PBEsol predicts that hexagonal close-packed Ru (+1.5% axial strain in the [0001] direction) has a V/N of 13.4 Å³/atom. In the lab, unstrained Ru (P63/mmc) shows a volume of 13.57 Å³/atom (diffraction).
r2SCAN gives the La-Rh-Ag compound La2Rh2Ag (P2/m) a lowest ω_opt(Γ) (< 0 if imaginary) of 43.05 cm-1.
PBEsol gives LaCu2InO4 (P-3m1) an E_f of -1.65 eV atom⁻¹.
optB86b-vdW gives KGeO3 (P4mm) (on the lattice of KSnO3) (remark: doubtful: the average over energy may be far from the value at the Fermi level itself, and can even change the other way) an electronic DOS in a window of about ±0.2 eV centered on the Fermi energy of 1.772 states/eV per atom.
HSE06 predicts that SrGeNb2O8 (C2/m) has a lowest ω_opt(Γ) (< 0 if imaginary) of 70.74 cm-1.
AM05 predicts that the titanium indium nitride Ti2In2N (R-3m) has an electronic DOS in a window of about ±0.2 eV centered on the Fermi energy of 0.540 states/eV per atom.
r2SCAN+D3(BJ)-ATM gives Na3WO3F3 (R3) (+2.4% axial strain in the [0001] direction) a lowest ω_opt(Γ) (< 0 if imaginary) of 131.5 cm-1, a direction-averaged optical dielectric constant of 2.389, a long-wavelength refractive index n_∞ averaged over polarisation directions of 1.546 and a double refraction (n_e − n_o) of -0.081.
r2SCAN gives the lead aluminum tin oxide PbAl2SnO6 (Amm2) a V/N of 11.3 Å³/atom.